Computed values

NaIrSSe (space group R3m) was studied in MS-PBEl, where its V/N equals 23.3 Å^3/atom.

hexagonal MgAg3 (space group #194) was studied in PET-OMAD-S (machine-learned potential), where its V/N equals 17.0 Å^3/atom. Experiment gives MgAg3 (Pm-3m) a volume of 17.34 Å³/atom (diffraction).

galena (PbS) (space group #225) was studied in DFT-LDA, where its V/N equals 24.9 Å^3/atom. Experiment gives it a volume of 26.06 Å³/atom (250 K, diffraction).

D022 TaNi3 (space group I4/mmm) was studied in MACE-MPA-0 (machine-learned potential), where its V/N equals 12.5 Å^3/atom. In experiments on it, the volume is 12.26 Å³/atom (diffraction).

3R-NbSe2 (ε_biax = +1% in the (0001) plane) was studied in GFN1-xTB (tight binding) (remark: doubtful: it relaxed to a cell whose proportions differ from the given one's by over 8%), where its V/N equals 17.9 Å^3/atom. When unstrained NbSe2 (R3m) is measured, the volume is 21.62 Å³/atom (diffraction).

Within rVV10, orthorhombic Ca2PF (space group #59) (ε_biax = +1% in the (001) plane) is found to have a V/N of 21.5 Å^3/atom.

tetragonal CaScTaIr2 (space group #119) was studied in rSCAN, where its V/N equals 21.0 Å^3/atom.

Within r²SCAN, orthorhombic GaAl2B2Sb5 (space group #44) is found to have a V/N of 24.5 Å^3/atom.

Within HSE, rhombohedral ordered MgSe0.8Te0.2 (space group #160) is found to have a V/N of 27.7 Å^3/atom.

Within GGA-PBEsol, tetragonal YZnPO (space group #129) is found to have a V/N of 15.8 Å^3/atom.

Within PET-OMat-S (machine-learned potential), trigonal Cd2MgS2Te (space group #156) is found to have a V/N of 28.4 Å^3/atom.

CaCu3B (space group P4mm) was studied in r²SCAN, where its V/N equals 13.8 Å^3/atom.

monoclinic Ba2BiSbO6 (space group #12) was studied in GGA-PBEsol, where its V/N equals 15.5 Å^3/atom. Experiment gives it a volume of 15.54 Å³/atom (diffraction).

orthorhombic Ti2In (space group #63) was studied in HISS+SOC, where its V/N equals 18.1 Å^3/atom.

Within GGA-PBEsol, tetragonal Ti4WCu3 (space group #123) is found to have a V/N of 14.5 Å^3/atom.

tetragonal TiMoCu (space group #129) (ε_biax = -1.5% in the (100) plane) was studied in EAM (force field), where its V/N equals 15.0 Å^3/atom.

Within GGA-PBEsol, monoclinic Sr2SnPbSi (space group #6) (ε_biax = +2.4% in the (010) plane) is found to have a V/N of 30.9 Å^3/atom.

rhombohedral ZrTe2 (space group #166) (ε_biax = +1% in the (0001) plane) was studied in rVV10, where its V/N equals 32.8 Å^3/atom.

Within HSE, orthorhombic CoPdSi2 (space group #26) is found to have a V/N of 12.9 Å^3/atom.

monoclinic K2CaI3Br (space group #8) was studied in r²SCAN, where its V/N equals 39.3 Å^3/atom.

rhombohedral CaCdBr2 (space group #166) was studied in GGA-PBEsol (remark: doubtful: two programs disagree under PBEsol), where its V/N equals 35.3 Å^3/atom.

Within DFT-LDA, stibnite Sb2S3 (space group #62) (ε_biax = +3% in the (001) plane) is found to have a V/N of 23.6 Å^3/atom. In experiments on unstrained Sb2S3 (Pnma), the volume is 24.41 Å³/atom (diffraction).

tetragonal ordered Nb2.5Ta0.5Sn (space group #115) was studied in PET-OMAD-S (machine-learned potential), where its V/N equals 18.2 Å^3/atom.

hexagonal Ca5Mg (space group #189) was studied in r²SCAN, where its V/N equals 39.0 Å^3/atom.